Calculated properties

- AuCsTe [No. 51], conduction electrons: HSE06 + SOC Seebeck coefficient at 300 K (doping 1e+18 per cm³) -381 μV/K, Seebeck coefficient at 300 K (doping 1e+19 per cm³) -191 μV/K, Seebeck coefficient at 300 K (doping 1e+20 per cm³) -55 μV/K
- AgF6RhZn [No. 163], conduction electrons: HSE06 + SOC (remark: The electrons are so heavy that they may hop rather than move in bands, which the calculation assumes) Seebeck coefficient at 900 K (doping 1e+18 per cm³) -859 μV/K, Seebeck coefficient at 900 K (doping 1e+19 per cm³) -660 μV/K, Seebeck coefficient at 900 K (doping 1e+20 per cm³) -462 μV/K, Seebeck coefficient at 900 K (doping 1e+21 per cm³) -263 μV/K
- ullmannite-type BiIrS: DFT-r2SCAN (remark: without LO-TO splitting) top optical phonon 329 cm-1; vs measured: highest zone-centre phonon 328.8 cm⁻¹ (single crystal, 295 K, Raman)
- chalcopyrite CdSiAs2 [I-42d], As 3d core level, reference: arsenic, in space group 166: DFT-r2SCAN binding energy from the valence band top 40.42 eV, binding energy shift -1.28 eV, initial state part of the shift -1.58 eV, screening part of the shift 0.30 eV